Simulation summary

With r²SCAN+rVV10, we obtain for ordered Cd₀.₈₇₅Zn₀.₁₂₅Te (F4̄3m) a valence-band separation Ev1 − Ev2 of 0.00 eV.

Calculations on Rh1 Sc1 Zn1 (Cmcm) with DFT-r2SCAN yield a real part ε1 of the complex permittivity for 633 nm light of -0.69 and an ε2 at 633 nm of 15.

With DFT-r2SCAN, we obtain for Co3 Ga1 V2 (Cmmm) a C11 of 363 GPa, a C12 of 89.1 GPa, a C13 of 133 GPa, a C22 of 354 GPa, a C23 of 150 GPa and a C33 of 296 GPa.

With r²SCAN+U, we obtain for Ca1 O4 Ti2 (I4₁/a) a B/G of 4.13, a compressional wave velocity of 7.21 km s⁻¹, a vt of 3.09 km s⁻¹, a mean acoustic wave velocity of 3.49 km s⁻¹, a T_Debye of 446 K and a κL,min of 1.4 W m-1 K-1.

With DFT-r2SCAN, we obtain for ordered Zr₀.₂₅Ti₀.₇₅Sb₀.₅P₀.₅ (P3m1) a n(Sb 5p) per atom summed over filled states of 3.7, a mean energy of the filled antimony 5p states measured from the Fermi level of -2.98 eV, a n(P 3p) per atom summed over filled states of 3.8 and a mean energy of the filled phosphorus 3p states measured from the Fermi level of -4.03 eV.

With DFT-r2SCAN, we obtain for Ag3 Ca2 Y1 (Cmmm) a Drude plasma frequency of 4.84 eV, a Fermi-surface rms average of vF of 5.84 ×10⁵ m/s, a product of electrical resistivity ρ and carrier mean free path λ of 13.4 ×10⁻¹⁶ Ω m², a min. plasma freq. of 4.01 eV, a maximum Drude plasma frequency of 5.29 eV and a resistivity scaling figure of merit ρλ for the best axis of 11.1 ×10⁻¹⁶ Ω m².

With DFT-r2SCAN, we obtain for Ca2Al7 (R-3m) an average QTAIM charge of Ca of 1.30 e and an average QTAIM charge of Al of -0.37 e.

Calculations on Au1 Sb2 Sc6 (P6̄2m) with DFT-r2SCAN (remark: metallic, and in good metals electrons carry most of the heat) yield a B/G of 1.87, a compressional wave velocity of 4.87 km s⁻¹, a vt of 2.72 km s⁻¹, a mean acoustic wave velocity of 3.03 km s⁻¹, a T_Debye of 317 K and a κL,min of 0.71 W m-1 K-1.

Calculations on Pd3AuAs8 (R-3) with DFT-r2SCAN yield a volume per atom of 18.7 Å³ per atom.

With DFT-r2SCAN, we obtain for Mo11 V1 (Immm) a NN Mo–Mo separation of 2.70 angstrom and a V–Mo nearest-neighbor distance of 2.70 angstrom.

Calculations on CoP4O11 (P21/c) with r²SCAN+U yield a spin splitting between the valence band edges of 0.98 eV and an opposite-spin conduction band edge above the CBM of 0.75 eV.

With DFT-r2SCAN, we obtain for Co6 Ge6 Ho1 (P6/mmm) an interband part of Im ε(ω) at a photon energy of 0.5 eV of 67, an interband part of Im ε(ω) at a photon energy of 0.75 eV of 55, an interband part of Im ε(ω) at a photon energy of 1 eV of 39, an interband part of Im ε(ω) at a photon energy of 1.25 eV of 29, an interband part of Im ε(ω) at a photon energy of 1.5 eV of 24 and an interband part of Im ε(ω) at a photon energy of 2 eV of 16.

Calculations on Ba4 N1 Te2 (I4/mmm) with r²SCAN+rVV10 yield an electronic density of states at the Fermi level N(EF) of 0.49 per eV per atom.

With DFT-r2SCAN, we obtain for Mg8 Sn1 (I4/mmm) a L* (CIELAB colour) of 94, an a* of 0.00, a CIELAB yellow-blue coordinate b* of -1 and a chroma C* of 1.

With r²SCAN+SOC, we obtain for Li2 Mo2 O10 U1 (P1̄) a bandgap (r2SCAN, SOC included) of 2.51 eV.

Calculations on Rb3MnF7 (P4/mbm) with r²SCAN+U yield a volume per atom of 17.1 Å³ per atom. Measurements on it find a volume of 17.35 Å³/atom (diffraction).